Computed values

1. cattierite (CoS$_{2}$): DFT-PBEsol (remark: doubtful) formation energy from the elements -0.52 eV atom⁻¹ [lab value: formation enthalpy -153.1 kJ/mol (298 K)]
2. CdHg4Se5 [Imm2]: DFT-r2SCAN cell volume per atom 29.5 Å³ per atom